First-principles data

## NbCu8 in I4/mmm, on the lattice of NbRh8
r²SCAN results
reflectivity at 589 nm: 51.04 %
refractive index at 589 nm: 3.732
extinction coefficient at 589 nm: 2.846
refractive index at 193 nm: 1.064
extinction coefficient at 193 nm: 2.020

## Ta2Te8ICl in #5
r²SCAN+D3(BJ) results
calculated band gap E_g: 0.4 eV

## ScAgS2 in P3m1
HSE results
a-axis length: 3.784 Å
lattice parameter c: 6.779 Å
theoretical density: 4.287 g/cc
mean nearest-neighbour (NN) spacing: 2.518 Å

## osmium chloride (OsCl4) in #65, +2% (001) biaxial strain
BEEF-vdW results
largest single-site spin moment (m_max): 1.364 μ_B
energy difference ΔE with respect to the unstrained lattice: 0.755 meV per atom
average in-plane stress (tensile positive): 0.455 GPa

## HgAg4 in Immm
optB86b-vdW results
electronic density of states near the Fermi level (within about 0.2 eV): 0.296 states/eV per atom

## Sc3RuIr2Al3 in P-62m, -2.4% uniaxial strain along [0001]
GGA-PBEsol results
electronic density of states near the Fermi level (within about 0.2 eV): 0.779 states/eV per atom
energy difference ΔE with respect to the unstrained lattice: 3.517 meV per atom
σ_uniaxial (tensile > 0): -3.026 GPa

## Cd4HgS2Te3 in Cm
MACE-MPA-0 (machine-learned potential) results
V/N: 32 Å3/atom

## molybdenum oxide (MoO2) in #205
optB88-vdW results
net magnetization: 0.6 Bohr magnetons per atom

## Fe-Ir-In compound FeIr4In3 in #123, -1.2% (001) biaxial strain
r²SCAN results
calculated band gap E_g: 0.0 eV

## TiGeO4 in #82, +1.5% (001) biaxial strain
MACE-MPA-0+D3(BJ) (machine-learned potential) results
energy difference ΔE with respect to the unstrained lattice: 0.640 meV per atom
average in-plane stress (tensile positive): 0.351 GPa

## zirconium tantalum nitride (Zr4TaN4) in #87
SOGGA results
formation energy per atom: -1.7 eV per atom

## Ru-Pt-Ni compound Ru3PtNi2 in #156
MS-PBEl results
remark: doubtful: it includes the strain energy of another functional's geometry
formation energy per atom: 0.1 eV per atom

## copper zinc oxide (Cu2ZnO3) in #164
GGA-PBEsol results
electronic density of states near the Fermi level (within about 0.2 eV): 0.687 states/eV per atom

## cerium iridium palladium silicide (Ce2Ir3PdSi4) in #115
GGA-PBEsol results
bulk modulus: 176 GPa

## tantalum vanadium nitride (Ta5V3N6) in #12
PBEsol+DMFT results
largest lasting magnetic moment of any d shell in the paramagnetic regime: 0.379 μ_B
instantaneous d-shell moment (maximum over sites): 1.842 μ_B
quasiparticle mass enhancement: 1.302

## C18H12N6NiS4 in P-1, at 4 GPa
DFT-LDA results
V/N: 10 Å3/atom
experiment: C18H12N6NiS4 (P-1) at ambient pressure: volume 12.44 Å³/atom (100 K, diffraction)

## Cd5ZnS2Te4 in #156
PET-MAD-S 1.6 (machine-learned potential) results
remark: without LO-TO splitting
maximum zone-center phonon frequency (no LO-TO splitting): 296 1/cm

## C4H4Cl2HgN2O in #14, at p = 4.5 GPa
r²SCAN+rVV10 results
remark: doubtful
harmonic average of the effective mass of holes over crystal directions: 5.244 m0

## Ta3Nb7 in C2/m
PET-MAD-S 1.6 (machine-learned potential) results
remark: without LO-TO splitting
maximum zone-center phonon frequency (no LO-TO splitting): 176 1/cm

## Mo-Nb-W-Ag compound Mo3NbW2Ag2 in #25, at p = 3 GPa
GGA-PBEsol results
electronic density of states near the Fermi level (within about 0.2 eV): 0.916 states/eV per atom

## Ta-Nb-Pd compound Ta8Nb2Pd in #12
GGA-PBEsol results
electronic density of states near the Fermi level (within about 0.4 eV): 0.949 states/eV per atom

## Nb3AsS6 in P21/m
PET-OMat-S (machine-learned potential) results
remark: doubtful: it includes the strain energy of another functional's geometry
formation energy per atom: -0.7 eV per atom

## magnesium mercury zinc telluride (Mg2HgZnTe4) in #156
mBEEF results
formation energy per atom: -0.7 eV per atom

## In2AlTeSe2 in #8, biaxially strained by -3% in the (001) plane, cell otherwise fixed
HSE06+D3 results
calculated band gap E_g: 1.9 eV

## Au2Cu in Cmcm
PET-MAD-S 1.6 (machine-learned potential) results
V/N: 16 Å3/atom

## Ga2In5As2Sb5 in #160, at p = 1.5 GPa
r²SCAN results
volumetric strain: -2.817 %

## CdHg4SeTe4 in #44
Stillinger-Weber (force field) results
remark: without LO-TO splitting
maximum zone-center phonon frequency (no LO-TO splitting): 227 1/cm

## calcium gallium fluoride (CaGaF5) in #12
GGA-PBEsol results
remark: doubtful: it relaxed to a cell whose proportions differ from the given one's by over 8%
formation energy per atom: -3.2 eV per atom

## magnesium cadmium zinc oxide (Mg2CdZnO4) in #6
GW (G0W0@PBE) results
calculated lowest direct band-gap energy E_dir: 2.848 eV

## Co-Au compound Co5Au in #65
EAM (force field) results
V/N: 12 Å3/atom

## Pt-Co compound Pt7Co4 in #2
PET-OMat-S (machine-learned potential) results
formation energy per atom: -0.1 eV per atom

## Co-Ru compound Co3Ru in #187
BEEF-vdW results
formation energy per atom: 0.1 eV per atom